DFT results

With HSE06@PBE, we obtain for GeSiC2 (R3m, rhombohedral) (same cell size and shape as SnSiC2) a theoretical band gap of 2.30 eV.

With DFT (PBE), we obtain for GaAlP2 (P3m1) a mean electron mass of 0.36 electron masses.

With DFT (PBE), we obtain for ZnMgO2 (P3m1, trigonal) ((0001) plane strained biaxially by +2%) a static permittivity of 8.3.

With PET-OMAD-S (machine-learned potential), we obtain for ZrGeCSi (P3m1) an energy of formation of -0.11 eV per atom.

With DFT (PBEsol), we obtain for Zr3HfS8 (I-42m, tetragonal) a mean electron mass of 0.25 electron masses.

Calculations on VZrS4 (Pc, monoclinic) (ferromagnetically ordered) with DFT (PBE) (remark: doubtful: it includes the strain energy of another functional's geometry) yield an energy of formation of -0.99 eV per atom.

With WC, we obtain for NiCoFe (P3m1, trigonal) a theoretical band gap of 0.00 eV.

Calculations on ScGaNd2O6 (P4/mmm, tetragonal) (under 10 GPa pressure) with DFT-LDA yield a density of states at the Fermi level of 2.310 states/eV per atom, a spin polarisation near the Fermi level of 100 % and a largest spin moment on one atom of 2.884 μB.

Calculations on MgCd3Te4 (P3m1) with DFT-LDA yield a volume of 32.5 Å³ per atom.

With PET-MAD-S 1.6 (machine-learned potential), we obtain for GeSi5N8 (Pm, monoclinic) ((001) plane strained biaxially by -1.5%) a volume of 10.5 Å³ per atom.

With DFT (PBE), we obtain for LaPb2NbO6 (Amm2) (remark: doubtful) a hole mass (harmonic mean over directions) of 1.039 m_e.

With HSEsol, we obtain for a two-dimensional crystal of Sn2S3Se a theoretical smallest direct gap of 1.866 eV.

Calculations on TiWTa4C6 (C2/m, monoclinic) (+2.4% (100) biaxial strain, out-of-plane dimension fixed) with vdW-DF-cx yield a density of states within about 0.4 eV of the Fermi level of 0.346 states/eV per atom, an energy relative to the unstrained cell of 28.83 meV/atom and a mean in-plane stress, positive in tension of 16.95 GPa.

With DFT-LDA, we obtain for SnAlAg6 (Pmm2, orthorhombic) an energy of formation of -0.07 eV per atom.

With DFT (PBE), we obtain for TaAs (P-6m2) (remark: without LO-TO splitting) a top optical phonon of 243 cm⁻¹. Experiment gives TaAs (non-centrosymmetric body-centred tetragonal, I41md) a highest zone-centre phonon of 260.9 cm⁻¹ (single crystal, 300 K, polarized Raman scattering).

Calculations on SnHfO3 (R-3) (+3% biaxial strain in the (0001) plane) with r2SCAN+rVV10 yield a lattice constant a of 5.526 Å, a density of 6.632 g/cm³, a mean distance to the nearest neighbour of 2.111 Å, a shortest distance from Sn to its first shell of neighbours of 2.189 Å, a longest distance from Sn to its first shell of neighbours of 2.189 Å and a strain normal to the (0001) plane of -3.344 %.

Calculations on yttrium tantalate (P-4m2, tetragonal) with MS2 yield a hole mass (harmonic mean over directions) of 1.380 m_e.

Calculations on TaW3S2Se6 (P3m1, trigonal) with GFN1-xTB (tight binding) yield a theoretical band gap of 0.00 eV.

With DFT-LDA, we obtain for Cd3SSe2 (P-3m1, trigonal) (remark: doubtful) a density of states within about 0.2 eV of the Fermi level of 0.293 states/eV per atom.

Calculations on SnCd3Se2Te2 (P4mm) (-1.6% uniaxial strain along [110]) with rev-vdW-DF2 yield a density of states within about 0.2 eV of the Fermi level of 0.269 states/eV per atom, an energy relative to the unstrained cell of 2.075 meV/atom and a uniaxial stress, positive in tension of -1.493 GPa.

With r2SCAN meta-GGA, we obtain for PdTiSi (F-43m, cubic) a shear modulus (Hill average) of 63.66 GPa, a Young's modulus (Hill average) of 168.4 GPa, an elastic constant C11 of 209.9 GPa, an elastic constant C12 of 131.9 GPa and an elastic constant C44 of 88.41 GPa.

With DFT (PBEsol), we obtain for NaBiV2O7 (C2) a density of 4.479 g/cm³, a mean distance to the nearest neighbour of 1.811 Å, a lattice constant a of 7.339 Å, a lattice constant b of 9.196 Å, a lattice constant c of 4.993 Å and a β of the conventional cell of 101.2 °.

With PET-OMat-S (machine-learned potential), we obtain for PbCdMg2 (F-43m, cubic) an energy of formation of -0.01 eV per atom.

Calculations on ZrTiSi4 (Pmmn) (+3% biaxial strain in the (010) plane) with r2SCAN meta-GGA yield a lattice constant a of 3.714 Å, a lattice constant b of 3.563 Å, a lattice constant c of 14.68 Å, a density of 4.297 g/cm³, a mean distance to the nearest neighbour of 2.549 Å and a shortest distance from Si to its first shell of neighbours of 2.383 Å.